| compound | symmetry | case | method | result | measured |
|---|---|---|---|---|---|
| NiHg | Pm-3m | compare: mixture | DFT (LDA) | DFT-LDA atomic volume 14.25 Å3/atom; formation energy in the local density approximation 0.094 eV atom⁻¹ | NiHg (P4/mmm): volume = 13.98 Å³/atom (diffraction) |
| CaPtGe | I41md | - | DFT-PBEsol | ρ(300 K) 83.9 μΩ cm | - |